First-principles data

formula & space group & system & method & result & measured \\
\hline
HfSiC2 & P63mc & at 2.5 GPa & r2SCAN & lowest optical phonon at the zone centre (negative if imaginary) 49.21 cm⁻¹ & - \\
As₄Bi₃O₁₆Sc & P2, No. 3 & - & SevenNet-0 (machine-learned potential) & highest zone-centre vibration of the computed cell 809.6 cm⁻¹; energy of mixing from BiAsO4 and ScAsO4 in the Pbcn structure 13.81 meV/atom & - \\
ZrTiSe4 & P2/m & -3% uniaxial strain along [010], other dimensions held & LDA & density of states within about 0.2 eV of the Fermi level 0.245 states/eV per atom & - \\
argutite (germania) & - & (110) plane strained biaxially by -2.25% & OFR2 & computed smallest direct gap 2.219 eV & unstrained GeO2 (rutile, P42/mnm): band gap = 4.68 eV (10 K, optical absorption) \\
CdBi2Te2Se2 & C2 & - & PBEsol & lowest optical phonon at the zone centre (negative if imaginary) 33.36 cm⁻¹ & - \\
CsKS & P4/nmm, No. 129 & - & PBEsol & formation energy -1.1 eV per atom & - \\
BBr₂MgO₃RbZn & R3, No. 146 & in the unit cell of KMgZnBO₃Br₂ & r2SCAN & lowest optical phonon at the zone centre (negative if imaginary) 27.11 cm⁻¹ & - \\
AlGaN₂ & R3̄m, No. 166 & uniaxially strained by +1.5% along [0001] & r2SCAN & energy relative to the unstrained cell 3.612 meV/atom; uniaxial stress, positive in tension 9.201 GPa & - \\
CdHg₄Se₂Te₃ & R3m, No. 160 & - & LDA & computed band gap 0.0 eV & - \\
AgBaBiSe₃ & P2₁/m, No. 11 & - & PBEsol & mean electron effective mass 0.27 electron masses & - \\
CuIrNbRu & Pmmm, No. 47 & - & mBEEF & density of states within about 0.2 eV of the Fermi level 0.855 states/eV per atom; mean Fermi velocity 2.925 10⁵ m/s & - \\
MoNZr & P4/nmm, No. 129 & - & PBEsol & bulk modulus 263 GPa & - \\
Al₂GeS & I4̄2d, No. 122 & - & PET-MAD-S 1.6 (machine-learned potential) & lowest optical phonon at the zone centre (negative if imaginary) 93.62 cm⁻¹ & - \\
Ca₃F₈Pb & Pm3̄m, No. 221 & - & rSCAN & hole mass (harmonic mean over directions) 2.277 m_e & - \\
monoclinic indium vanadate & C2/m, No. 12 & - & r2SCAN & lattice constant a 10.30 Å; lattice constant b 9.429 Å; lattice constant c 7.058 Å; density 4.603 g/cm³; mean distance to the nearest neighbour 1.769 Å; β of the conventional cell 104.8 ° & a = 10.271, b = 9.403, c = 7.038 Å (powder X-ray diffraction, on the paper's own axes); InVO4 (phase not stated): density = 4.61 g/cm³ (crystalline phase) \\
Be₂Cd₂SSe₃ & Amm2, No. 38 & - & PBEsol & bulk modulus 66 GPa & - \\
InS₄Sb & P2/m, No. 10 & - & r²SCAN+D3(BJ) & volume 23 Å³ per atom & - \\
In3Al2AsSb4 & R3m & - & PBEsol & lowest optical phonon at the zone centre (negative if imaginary) 27.27 cm⁻¹ & - \\
chromium monocarbide & Fm3̄m, No. 225 & (110) plane strained biaxially by -0.8% & revTPSS & computed band gap 0.0 eV & - \\
Zr2Si & I4/mcm & +1.6% biaxial strain in the (001) plane, other dimensions held & HSE06 & density of states within about 0.2 eV of the Fermi level 0.392 states/eV per atom; energy relative to the unstrained cell 9.618 meV/atom; mean in-plane stress, positive in tension 4.786 GPa & - \\
Fe₂Re₂ScTi & Imm2, No. 44 & - & PBEsol+SOC & net magnetic moment 0.5 μB per atom & - \\
ScAl2N3 & I-4m2 & +2% uniaxial strain along [001] & BEEF-vdW & volume 12 Å³ per atom & - \\
Ag₃CuS₄Tl₄ & I4̄2m, No. 121 & - & r²SCAN+rVV10 & density 8.214 g/cm³; mean distance to the nearest neighbour 2.714 Å; lattice constant a 5.807 Å; lattice constant c 15.98 Å; mean distance from Cu to its 4 nearest neighbours 2.469 Å; mean distance from Ag to its 4 nearest neighbours 2.647 Å & - \\
BaCu2O2 & I41/amd & - & r²SCAN+rVV10 & formation energy -1.5 eV per atom & - \\